compound  space group  system  functional  remark  result  expt.
ordered Sb2Se0.5Te2.5  C2/m  isolated sheet, 1-layer-thick film  r2SCAN+D3(BJ)  -  mean nearest-neighbor separation 2.992 angstrom; z_max − z_min of the atomic positions 7.386 angstrom; lattice parameter a 4.219 angstrom; b-axis length 7.303 angstrom  -
ordered Sc0.75Al0.25N  R-3m  (11-20) surface, 4.7 Å thick film  DFT (PBE)  doubtful: the gap is so narrow that the bands may be crossed or inverted  calculated band gap Eg 0.1 eV  -
orthorhombic NaO4Cl  Cmcm  neutral Cl vacancy, 36-atom cell  DFT (PBEsol)  -  average displacement of first-nearest-neighbor atoms away from the defect site -0.219 angstrom; maximum host-atom displacement Δr_max 1.039 angstrom  -
ordered FeS0.5Se0.5  P2_1/m  isolated sheet, 2 monolayers  rVV10  doubtful  mean nearest-neighbor separation 2.208 angstrom; z_max − z_min of the atomic positions 8.207 angstrom; mean interlayer spacing ⟨d⟩ 5.344 angstrom  -
Sr2TiSnO6  I4/m  (100) surface, 8.5 Å film  CHGNet 0.3.0 (machine-learned potential)  -  surface energy σ 0.9 J m⁻²  -
MnV  Pm-3m  -  DFT (PBEsol)  -  cell volume per atom 11 Å^3/atom  volume 12.19 Å³/atom (diffraction)
Mo2Si6W  C222  (001) surface, 13.2 Å thick film  PW91  -  calculated band gap Eg 0.0 eV  -
SnGe7Si2  R3m  -  DFT (PBE)  -  DOS near EF (about ±0.4 eV) 0.063 states/eV per atom  -
AgAs2CuS2  Pmn2_1  (100) surface, 3.9 Å thick film  PBE+D3  -  ionisation energy 5.2 eV  -
CuC2N2S2  -  Li substituting for Cu in a sheet, 1 in 5  DFT-LDA  -  lattice parameter a 3.673 angstrom; b-axis length 5.455 angstrom; z_max − z_min of the atomic positions 3.571 angstrom; mean dopant–neighbour distance over the 2 closest atoms 1.935 angstrom; change in the in-plane area per atom 0.023 %  -
LuIn3  Pm-3m  -  DFT-LDA  doubtful  average vF 7.194 10⁵ m/s  -
lithium arsenide  P6/mmm  -  DFT (PBEsol)  doubtful: it includes the strain energy of another functional's geometry  E_form -0.6 eV per atom  Li3As (P63/mmc): formation enthalpy -340 kJ/mol
AlGaInP3  Imm2  (010) surface, 8.0 Å thick film  optB88-vdW  -  ionisation energy 5.4 eV  -
phi-AgIn2  I4/mcm  (101) surface, 6.7 Å thick film  WC  doubtful  DOS near EF (about ±0.2 eV) 0.491 states/eV per atom  -
IrCuAl4  I422  -  DFT (PBE)  doubtful  DOS near EF (about ±0.2 eV) 0.360 states/eV per atom  -
ordered Zn3Al0.5Ga1.5O6  Pm  -  WC  doubtful: it includes the strain energy of another functional's geometry  mixing energy relative to Zn3Ga2O6 and Zn3Al2O6 in the R3m structure 19.93 meV per atom  -